Simulation summary

ZrTi2N3 in P-3m1, #164, in the Hf2ZrN3 lattice | PBE | density of states within about 0.4 eV of the Fermi level 0.442 states/eV per atom
β-silicon nitride, relaxed from P63 | PBEsol (remark: doubtful: it includes the strain energy of another functional's geometry) | energy relative to the P63/m structure -0.01 meV/atom
In2MgGeO6 in P-6m2, #187 | MACE-MPA-0 (machine-learned potential) (remark: without LO-TO splitting) | top optical phonon 731 cm-1
TiZr2SiO8 in I-4m2, #119 | revPBE | hole mass (harmonic mean over directions) 3.831 m_e
AlGa2NAs2 in Cm, #8 | PET-OMat-S (machine-learned potential) | shear modulus (Hill average) 50.12 GPa | Young's modulus (Hill average) 124.6 GPa | Poisson's ratio (Hill average) 0.242 | longitudinal speed of sound in a polycrystal 5.513 km/s | transverse speed of sound in a polycrystal 3.215 km/s | elastic Debye temperature 398.9 K
TaGaBa2O6 in P4/mmm, #123 | WC (remark: doubtful: it includes the strain energy of another functional's geometry) | energy of formation -2.9 eV/atom
InGaN2 in P3m1, -3% uniaxial strain along [1-100] | MACE-MPA-0 (machine-learned potential) (remark: without LO-TO splitting) | top optical phonon 642 cm-1
ordered Ge0.5Si2.5N4 in Pm, #6, (001) plane strained biaxially by -1% | PBEsol | lattice constant a 7.601 Å | lattice constant b 2.909 Å | lattice constant c 7.727 Å | density 3.625 g/cm³ | mean distance to the nearest neighbour 1.736 Å | shortest distance from Ge to its first shell of neighbours 1.795 Å
ilmenite-type zinc metastannate | PBEsol | density 6.776 g/cm³ | mean distance to the nearest neighbour 2.031 Å | lattice constant a 5.302 Å | mean distance from the Zn site to its 6 nearest neighbours 2.153 Å; vs expt.: a = 5.284, c = 14.091 Å (ilmenite, powder X-ray diffraction)
In2GaNAs2 in P3m1, at 3 GPa | PBE | lattice constant a 3.935 Å | lattice constant c 9.981 Å | density 5.748 g/cm³ | mean distance to the nearest neighbour 2.366 Å | shortest distance from Ga to its first shell of neighbours 2.313 Å | longest distance from Ga to its first shell of neighbours 2.457 Å
ordered AlP0.5As0.5 in P-4m2, #115 | PBE | volume 22 Å³/atom
SiSSe in P3m1, #156, in the GeSSe lattice | r²SCAN+rVV10 | calculated smallest direct gap 1.683 eV
ordered In0.5Ga0.5Se in R3m, #160, (0001) plane strained biaxially by -2.4% | LDA | lowest optical phonon at the zone centre (negative if imaginary) 47.46 cm⁻¹
Ba2ScNbO6 in P4/mmm | AM05 (remark: doubtful: it includes the strain energy of another functional's geometry) | energy of formation -3.0 eV/atom
Ni4O5 in Cmcm, #63 | r2SCAN (remark: doubtful) | volume 9 Å³/atom
Cu2PF in R-3m, #166, at 4 GPa | PET-MAD-S 1.6 (machine-learned potential) (remark: doubtful: it relaxed to a cell whose proportions differ from the given one's by over 8%) | volume 12 Å³/atom
alpha2-GaTi3, (0001) plane strained biaxially by -0.75% | LDA | calculated band gap 0.0 eV
Co3Rh2Ru in P3m1, #156 | PW91 | net moment 0.8 μB/atom
TaZr in P-3m1, #164 | PBE (remark: without LO-TO splitting) | top optical phonon 180 cm-1
TiKS2 in R-3m, #166 | PBE | density of states within about 0.2 eV of the Fermi level 0.443 states/eV per atom | mean Fermi velocity 1.946 10⁵ m/s | largest spin moment on one atom 0.769 μB
Co6MgGe6 in P6/mmm, #191, +1.2% strain applied along the [11-20] axis | LDA | density of states within about 0.4 eV of the Fermi level 0.631 states/eV per atom
Ga2MgGeN4 in I-4, #82, +1.5% biaxial strain in (001), no Poisson relaxation | PET-OMat-S (machine-learned potential) (remark: without LO-TO splitting) | top optical phonon 638 cm-1
platinum disulfide (PtS2) in P-3m1, #164 | PBE+D3(BJ) | volume 17 Å³/atom; vs expt.: volume 18.26 Å³/atom (diffraction)
Ni2Pd2SiGe3 in Pm, #6, (001) plane strained biaxially by -2% | PBE | volume 15 Å³/atom